Formula & Symmetry & Case & measured & Method & Remark & Result \\
\hline
WO$_2$ & Fm$\bar{3}$m & - & - & HSE06 & - & average DOS within approximately ±0.2 eV of the Fermi level 1.273 states/eV per atom; ⟨v$_F$⟩ 2.354 10⁵ m/s \\
KAlSiO$_4$ & I$\bar{4}$ & - & - & r²SCAN+D4 & - & electron band mass 0.51 m_0 \\
Li$_2$ZnCl$_2$Br$_2$ & Cmmm & - & - & PET-MAD-S 1.6 (machine-learned potential) & without LO-TO splitting & highest phonon wavenumber at q = 0 (without LO–TO splitting) 321 1/cm \\
BaFe2SbAs & I4mm & on the lattice of BaMn2SbAs & - & PBEsol+DMFT & - & highest long-lived on-site d-electron moment in the paramagnetic (PM) phase 0.823 μB; max. instantaneous d moment 1.954 μB; ratio of the quasiparticle effective mass to the band mass 2.014 \\
sphalerite-type CdSe & - & - & CdSe (P63mc): linear thermal expansion coefficient = 3.8 10⁻⁶/K (300 K) & PBEsol & doubtful & α$_V$/3 (300 K) 3.940 ×10⁻⁶ K⁻¹ \\
LaRh2Si2C & I4/mmm & - & - & HSE06 & - & min. optical phonon freq. at Γ (imag. as negative) 100.5 1/cm \\
epsilon-InSe & - & pressurized to 4 GPa & InSe (R3m) at ambient pressure: thermal conductivity = 8.5 W/(m K) (in the basal plane, 295 K, beam-offset time-domain thermoreflectance), thermal conductivity = 0.76 W/(m K) (along c, 295 K, time-domain thermoreflectance); InSe (γ, R3m) at ambient pressure: thermal conductivity = 8.5 W/(m K) (in the basal plane) & r²SCAN+D3(BJ) & - & min. optical phonon freq. at Γ (imag. as negative) 30.33 1/cm; average lattice thermal conductivity at room temperature 6.756 W m-1 K-1; phonon thermal conductivity perpendicular to the c-axis at room temperature 8.185 W m-1 K-1; lattice thermal conductivity κ$_L$ along c at room temperature 3.899 W m-1 K-1; mean phonon thermal conductivity κ$_{ph}$ at room temperature, excluding phonon-isotope scattering 6.885 W m-1 K-1 \\
RhAsTe & P2$_1$3 & in the RhAsSe lattice & - & PBEsol & - & min. optical phonon freq. at Γ (imag. as negative) 106.1 1/cm; birefringence Δn (n$_e$ − n$_o$) 0.000 \\